Q: What does r2SCAN give for K2SeO4 (space group Fddd)?
A: The volume is 18 Å^3/atom.
In experiments on K2SeO4 (Pnma), the volume is 17.19 Å³/atom (diffraction).

Task: estimate the r2SCAN+rVV10 result for triclinic Ba3BO3Br3 (space group P-1, triclinic).
Answer: n-type DOS effective mass 0.45 m0, effective density of states in the conduction band at room temperature 7.6e+18 cm^-3, CB1–CB2 separation 0.37 eV, hole effective mass 41 m0, hole DOS effective mass 12 m0 and valence band effective density of states N_v at room temperature 9.8e+20 cm^-3